Computed values

- SnGe3Si2N8 (Pm): DFT-PBE computed largest energy gap near the Fermi level 2.353 eV, computed energy of the lowest unoccupied state relative to the highest occupied state 2.353 eV
- cinnabar-type HgSe, neutral antisite Se on the Hg sublattice (Se_Hg), periodic cell with 24 atoms: HSE06@PBE computed largest energy gap near the Fermi level 0.792 eV, computed energy of the lowest unoccupied state relative to the highest occupied state 0.792 eV; vs measured: undoped HgSe (F-43m): band gap 0.0 eV (zero-gap material)
- MoWS2Se2 (Pm): rev-vdW-DF2 computed largest energy gap near the Fermi level 0.801 eV, computed energy of the lowest unoccupied state relative to the highest occupied state 0.801 eV; vs measured: MoWS2Se2 (alloy, P63/mmc): optical gap 1.74 eV (nanostructure, UV-Vis absorbance)
- Bi2TiMoO8 (C2), neutral Ti-on-Bi antisite (site 2 of 2), 24-atom cell: hybrid DFT (HSE06) computed largest energy gap near the Fermi level 1.559 eV, computed energy of the lowest unoccupied state relative to the highest occupied state 1.073 eV, total magnetic moment per cell 1 μ_B, max. atomic spin moment ms 0.733 μ_B